Calculated properties

With PBEsol+D3(BJ), we obtain for orthorhombic CsHg2Te4Tl (I222, no. 23) (remark: doubtful: it relaxed to a cell whose proportions differ from the given one's by over 8%) an electron effective mass of 0.25 m0.
With DFT-HSE06, we obtain for tetragonal Cs2F2I4Pb (I4/mmm, no. 139) (remark: doubtful) a direction-averaged hole mass mh (harmonic mean) of 0.847 m0.
With DFT-HSE06, we obtain for ScV2B6 (P6/mmm) (P6/mmm order with 50% unlike pairs) an average DOS within approximately ±0.4 eV of the Fermi level of 0.245 states/eV per atom.
Calculations on hexagonal AgCuRb2Te2 (P-6m2, no. 187) (constrained to the K2AgCuTe2 lattice) with DFT-PBEsol yield an electron effective mass of 0.08 m0.
With DFT-r2SCAN, we obtain for monoclinic S4Sn3Te4Ti (C2, no. 5) (ε_biax = +1.5% in the (100) plane) a d_max from S to its first coordination shell of 2.682 Å and an ε⊥ (normal to the (100) plane) of -1.680 %.
Calculations on cubic Mn3Sn (Pm-3n, no. 223) (constrained to the V3Sn lattice) with DFT (LDA) yield a calculated Eg of 0.00 eV. Experimentally, unstrained Mn3Sn (P63/mmc) has a band gap of 0 eV (a metal, no gap).
With DFT-PBEsol, we obtain for FeCoNi2 (Pmm2) an atomic volume of 10.6 Å3/atom.
Calculations on pre-perovskite O3PbTi (at a pressure of 5 GPa) with PET-MAD-S 1.6 (machine-learned potential) yield an atomic volume of 13.7 Å3/atom. In the lab, O3PbTi (I4/m) at ambient pressure shows a volume of 14.65 Å³/atom (293 K, diffraction).
Calculations on K2HgSe2 (C2/m) with DFT-r2SCAN yield a formation energy of -1.00 eV atom⁻¹.
With GFN1-xTB (tight binding), we obtain for W3TaS6Se2 (P3m1) an atomic volume of 17.4 Å3/atom.
With DFT-r2SCAN, we obtain for LaYNi2Ge4 (Amm2) an atomic volume of 18.4 Å3/atom.
Calculations on rhombohedral AlO6PSc2 (R3, no. 146) (constrained to the Sc2VAlO6 lattice) with AM05 yield a calculated Eg (direct) of 2.577 eV.
With r2SCAN-L, we obtain for trigonal Co3CuInSn (P3m1, no. 156) an atomic volume of 13.6 Å3/atom.
With DFT-r2SCAN, we obtain for cubic Co2Ta (Fd-3m, no. 227) (remark: doubtful; without LO-TO splitting) a maximum zone-center phonon frequency (no LO-TO splitting) of 379 cm⁻¹.
With DFT-PBEsol, we obtain for tetragonal Fe8Pt (I4/mmm, no. 139) (spin-unpolarized) an atomic volume of 10.5 Å3/atom.
Calculations on trigonal Cd3Pb2Se6Sn (P3m1, no. 156) with LAK yield a formation energy of -0.60 eV atom⁻¹.
With r2SCAN+D3(BJ), we obtain for triclinic Al2C6Cl10N2S4 (P-1, no. 2) (at a pressure of 1 GPa) (remark: doubtful) an electron effective mass of 1.88 m0.
With DFT-PBEsol, we obtain for monoclinic Cd2HgSSe2 (Cm, no. 8) (remark: without LO-TO splitting) a maximum zone-center phonon frequency (no LO-TO splitting) of 263 cm⁻¹.
With DFT-PBEsol, we obtain for tetragonal As3Ca7O2 (I4/mmm, no. 139) a calculated Eg of 0.00 eV.
Calculations on triclinic Ag3AuO6 (P1, no. 1) with DFT-PBEsol yield an atomic volume of 12.6 Å3/atom.
With rigid-ion Morse (force field), we obtain for Mg4Zn3O7 (R-3m) a C44 of 102.0 GPa, a ν (Hill average) of 0.251, a speed of sound (longitudinal, polycrystalline) of 7.855 km/s, a polycrystalline transverse sound velocity of 4.528 km/s and a θD^el of 711.3 K.
Calculations on orthorhombic Ta2Zn (Fmmm, no. 69) ([010] axis strained uniaxially by -1%) with DFT-r2SCAN yield an average DOS within approximately ±0.2 eV of the Fermi level of 0.693 states/eV per atom, a mean carrier speed at the Fermi energy of 4.662 10⁵ m/s, an energy relative to the unstrained structure of 0.832 meV/atom and a longitudinal stress in uniaxial tension (+) or compression (−) of -1.644 GPa.
With DFT-HSE06, we obtain for RbCu4Bi3 (P4/mmm) (remark: doubtful) an average DOS within approximately ±0.2 eV of the Fermi level of 0.188 states/eV per atom.
With DFT-HSE06, we obtain for Li2InGaSe4 (I-42m) (remark: doubtful: it relaxed to a cell whose proportions differ from the given one's by over 8%) an electron effective mass of 0.23 m0.
With DFT-HSE06, we obtain for NaAgS (Cmme) a calculated Eg of 3.15 eV.
With HISS, we obtain for orthorhombic Ag2BaS3SeSi (Cmc2_1, no. 36) (remark: doubtful: it includes the strain energy of another functional's geometry) a total-energy difference E − E(ordered Cm) of -0.313 meV/atom.
Calculations on rhombohedral Mn4Se8Sn (R-3m, no. 166) (FM) with DFT-r2SCAN yield an a of 7.356 Å, a c-axis length of 20.02 Å, a density ρ of 5.153 g cm⁻³ and a mean nearest-neighbour (NN) spacing of 2.564 Å.
Calculations on scheelite-type MoO4Sr (I4_1/a, no. 88) (at a pressure of 8 GPa) with DFT-HSE06 yield a calculated Eg (direct) of 5.370 eV.
With PET-OMAD-S+D3(BJ) (machine-learned potential), we obtain for monoclinic Bi7SbSe12 (Pm, no. 6) a bulk modulus B0 of 49 GPa.
With DFT-r2SCAN, we obtain for monoclinic HgPb2S4Sn (C2/m, no. 12) (remark: doubtful) a mean electronic dielectric constant ε∞ of 19.12 and an orientationally averaged refractive index in the long-wavelength limit of 4.372.
Calculations on hexagonal LiO (P6_3/mmc, no. 194) with HSE06+BSE yield a ground-state direct-exciton binding energy of 2.566 eV and an optical gap (lowest bright exciton) of 3.897 eV.
With DFT-PBEsol, we obtain for YAl5B2N8 (P3m1) an electron effective mass of 0.58 m0.